{"compound": "monoclinic CdZn2Te3", "space_group": "Cc", "method": "G0W0 with spin-orbit coupling", "calculated bandgap [eV]": 1.90}
{"compound": "orthorhombic Rb2Se5", "space_group": "P2_12_12_1", "method": "DD-RSH-CAM with spin-orbit coupling", "calculated bandgap [eV]": 2.09}
{"compound": "orthorhombic PbSn3O8", "space_group": "Immm", "method": "r2SCAN meta-GGA", "calculated bandgap [eV]": 0.88}
{"compound": "tetragonal MgZnS2", "space_group": "P-4m2", "method": "r2SCANh", "calculated bandgap [eV]": 3.87}
{"compound": "tetragonal CuAl2Se4", "space_group": "I-42m", "method": "r2SCAN+rVV10", "calculated bandgap [eV]": 0.00}
{"compound": "orthorhombic BaMgF4", "space_group": "Cmc2_1", "method": "HSE06 hybrid DFT", "calculated bandgap [eV]": 9.47, "experiment": "optical gap = 9.5 eV (absorption onset from transmission and excitation spectra)"}
{"compound": "tetragonal Mg3ZnO4", "space_group": "I4/mmm", "method": "r2SCAN meta-GGA", "calculated bandgap [eV]": 3.29}
{"compound": "trigonal Mg2CdO3", "space_group": "P-3m1", "method": "HSE06 hybrid DFT", "calculated bandgap [eV]": 3.68}
{"compound": "orthorhombic Ni3RuSi2", "space_group": "Pmc2_1", "method": "r2SCAN meta-GGA", "calculated bandgap [eV]": 0.00}
{"compound": "triclinic Al17O21N3", "space_group": "P1", "method": "GW (G0W0 from r2SCAN)", "calculated bandgap [eV]": 7.32}
{"compound": "orthorhombic Y2PtSi", "space_group": "Amm2", "method": "r2SCAN meta-GGA", "calculated bandgap [eV]": 0.00}
{"compound": "orthorhombic Sc2Mg3Ni2", "space_group": "Cmmm", "method": "r2SCAN meta-GGA", "calculated bandgap [eV]": 0.00}